Within DFT-r2SCAN, an In1 Ni1 O3(100) slab (space group Pnma) (10.6 Å thick film) (remark: doubtful: two programs disagree under PBEsol) is found to have a largest spin moment on one atom of 0.996 μB.
Within MGGAC, Fe1 O6 Ru1 Sr1 (space group P312) is found to have a largest spin moment on one atom of 2.621 μB.
Within PBEsol+SOC, europium(II) hydride (space group Pnma) is found to have a largest spin moment on one atom of 6.543 μB and a largest orbital moment on one atom, in size of 0.239 μB.
The (100) surface of BiMnO3 (space group Pnma) (11.2 Å film) was studied in DFT-r2SCAN, where its largest spin moment on one atom equals 3.482 μB.
Within r²SCAN+D3(BJ), the (100) surface of Cs2IrFCl5 (space group I4mm) (7.1 Å film) is found to have a largest spin moment on one atom of 0.540 μB.
F6 Li2 V1 (space group P42/mnm) was studied in DFT-r2SCAN, where its largest spin moment on one atom equals 0.836 μB.
Ir substituting for Ta in Ta2O5 (space group Cmmm) (1 in 8) was studied in DFT-r2SCAN (remark: doubtful: differences from other cells or methods may come from unequal k-meshes, smearings or other settings), where its largest spin moment on one atom equals 0.824 μB.
Within DFT-r2SCAN, the (010) surface of TiVO4 (space group P21/m) (11.0 Å film) is found to have a largest spin moment on one atom of 1.220 μB.
a Rb2 Se5 V1(001) slab (space group C2) (9.8 Å thick film) was studied in DFT-HSE06 (remark: not the ground state; doubtful: the cell isn't fully relaxed), where its largest spin moment on one atom equals 0.209 μB.
Within DFT-r2SCAN, Ru substituting for Ta in ZnTa2O6 (space group P42/mnm) (1 in 8) (remark: doubtful) is found to have a largest spin moment on one atom of 1.746 μB.
Within mTASK, Rb3MnH5 (space group I4/mcm) (remark: not the ground state) is found to have a largest spin moment on one atom of 4.553 μB.
MgH6Cu3O6Cl2 (space group P-3m1) was studied in WC, where its largest spin moment on one atom equals 0.627 μB.
Within HISS, plutonium oxychloride (space group P4/nmm) is found to have a largest spin moment on one atom of 4.369 μB.
NbGa11Se18 (space group P1) was studied in DFT-r2SCAN, where its largest spin moment on one atom equals 1.221 μB.
The (110) surface of V2Cr2GaSe8 (space group Imm2) (5.0 Å film) was studied in HSEsol, where its largest spin moment on one atom equals 3.155 μB.
Within DFT-r2SCAN, the (11-20) surface of MnPbTeO6 (space group P312) (7.7 Å film) (remark: not the ground state) is found to have a largest spin moment on one atom of 2.608 μB.
Within rev-vdW-DF2, H6 Mn1 Na1 Rb2 (space group P-3m1) is found to have a largest spin moment on one atom of 2.041 μB.
Within DFT-PBEsol, neutral interstitial H in lithium hexafluorohafnate (space group P-31m) (supercell size: 27 atoms) (remark: doubtful: the cell's symmetry or starting geometry may have kept it from a lower structure) is found to have a largest spin moment on one atom of 0.118 μB.
Eu1 K1 O3 Pd1 (space group C2/m) was studied in HISS, where its largest spin moment on one atom equals 5.950 μB.
Within DFT-r2SCAN, Cr1 In2 O6 Sc1 (space group R3) is found to have a largest spin moment on one atom of 2.587 μB.
Within LDA+U, AgCo2NiF8 (space group Cmmm) (remark: not the ground state) is found to have a largest spin moment on one atom of 2.900 μB.
orthorhombic gadolinium indate was studied in v2-sregTM, where its largest spin moment on one atom equals 6.795 μB.
Within PBEsol+SOC, BaPbUCoO6 (space group F-43m) is found to have a largest spin moment on one atom of 2.448 μB and a largest orbital moment on one atom, in size of 0.226 μB.
A neutral N vacancy (site 2 of 3) in Mg3MoN4 (space group C2/m) (48-atom cell) was studied in DFT-r2SCAN (remark: doubtful: differences from other cells or methods may come from unequal k-meshes, smearings or other settings), where its largest spin moment on one atom equals 0.491 μB.
Within r²SCAN+rVV10, the (001) surface of K2NiF4 (space group I4/mmm) (19.4 Å film) (remark: not the ground state) is found to have a largest spin moment on one atom of 1.726 μB.
Within DFT (LDA), perovskite RbUO3 is found to have a largest spin moment on one atom of 0.950 μB. In the lab, it shows an ordered moment of 0.2 μB (for U, roughly, at a low temperature, by neutron diffraction, on a powder).
Within DFT-HSE06, a neutral H vacancy in LiH2AsOF6 (space group Imma) (44-atom cell) (remark: doubtful: differences from other cells or methods may come from unequal k-meshes, smearings or other settings) is found to have a largest spin moment on one atom of 0.416 μB.
Within DFT-r2SCAN, a Ni1 O4 Ta1(100) slab (space group I41md) (9.8 Å thick film) (remark: doubtful: two programs disagree under PBEsol) is found to have a largest spin moment on one atom of 1.587 μB.
Within DFT-r2SCAN, β-cobalt sulfate (remark: not the ground state) is found to have a largest spin moment on one atom of 2.647 μB. As measured, CoSO4 (Pnma) has an ordered moment of 3.8 μB (β, for Co, 4.2 K).
Within HISS, the (11-20) surface of Mg2NiO3 (space group P-3m1) (4.5 Å film) (remark: doubtful: the run may have ended in a false, metastable or unconverged electronic or spin state) is found to have a largest spin moment on one atom of 1.597 μB.
a Ba1 F8 Sn2 V1(110) slab (space group P-1) (10.4 Å thick film) was studied in HISS, where its largest spin moment on one atom equals 2.431 μB.
The (010) surface of BaSrCrO4 (space group P21/m) (14.4 Å film) was studied in DFT-r2SCAN, where its largest spin moment on one atom equals 1.570 μB.